CeZrF7 (P21): calculated and measured properties

Volume
- calculated, r2SCAN+rVV10: 16.65 Å³/atom
- calculated, r2SCAN+U: 17.13 Å³/atom
- expt.: 16.54 Å³/atom (diffraction)